crystal & space group & system & experiment & functional & result \\
\hline
SrPdF$_{6}$ & Fm$\bar{3}$m & +3% biaxial strain in the (001) plane, other dimensions held & - & DFT-HSE06 & calculated smallest valence-to-conduction band gap at the same k-point 4.417 eV; elastic strain energy 11.20 meV per atom; avg. in-plane stress (+ = tension) 3.182 GPa \\
Ge3Si2 & Imm2 & - & - & DFT-HSE06 & calculated smallest valence-to-conduction band gap at the same k-point 0.902 eV \\
C$_{6}$N$_{6}$O$_{3}$ & P6$_{3}$/m & at 1 GPa & - & DFT (LDA) & calculated smallest valence-to-conduction band gap at the same k-point 2.151 eV \\
Sc$_{2}$GeTe$_{4}$ & C2/m & - & - & DFT-r2SCAN & calculated smallest valence-to-conduction band gap at the same k-point 0.827 eV \\
HgMg$_{3}$Te$_{4}$ & Amm2 & +1% uniaxial strain along [001] & - & DFT-PBEsol & calculated smallest valence-to-conduction band gap at the same k-point 0.900 eV \\
Ag$_{2}$TiSe$_{3}$ & Imm2 & - & - & DFT-HSE06 & calculated smallest valence-to-conduction band gap at the same k-point 1.951 eV \\
AgInGa$_{4}$S$_{4}$Se$_{4}$ & P$\bar{4}$2m & +2.25% shear strain between [110] and [001] & - & DFT-r2SCAN & calculated smallest valence-to-conduction band gap at the same k-point 1.119 eV \\
K$_{2}$MgGeTe$_{4}$ & I$\bar{4}$2m & on the lattice of K2MgSnTe4 & - & DFT-PBEsol & calculated smallest valence-to-conduction band gap at the same k-point 0.626 eV \\
GaAlN$_{2}$ & Pmmn & +3% shear strain between [010] and [001] & - & DD-RSH-CAM & calculated smallest valence-to-conduction band gap at the same k-point 4.145 eV \\
Sn$_{2}$F$_{3}$Br & Cmcm & - & - & DFT-r2SCAN & calculated smallest valence-to-conduction band gap at the same k-point 2.911 eV \\
HfSnPtSe$_{6}$ & R3 & at 3 GPa & - & HSE06+D3(BJ) & calculated smallest valence-to-conduction band gap at the same k-point 1.546 eV \\
Ba2Ag2SeTeF2 & P4mm & - & - & TASK & calculated smallest valence-to-conduction band gap at the same k-point 2.534 eV \\
Al$_{4}$PAs$_{2}$Sb & P$\bar{4}$2m & on the lattice of Ga4PAs2Sb & - & PBEsol+D3 & calculated smallest valence-to-conduction band gap at the same k-point 0.532 eV \\
MgCd3S2Se2 & R3m & +2% biaxial strain in the (0001) plane, other dimensions held & - & DSH & calculated smallest valence-to-conduction band gap at the same k-point 1.575 eV \\
Be$_{2}$ZnSe$_{2}$Te & I$\bar{4}$m2 & - & - & HSEsol & calculated smallest valence-to-conduction band gap at the same k-point 3.029 eV \\
SrHfO$_{3}$ & Cmcm & on the lattice of SrPtO3 & SrHfO3 (Pnma): band gap 6.1 eV (film, spectroscopic ellipsometry) & GW (G₀W₀@HSE06) & calculated smallest valence-to-conduction band gap at the same k-point 5.275 eV \\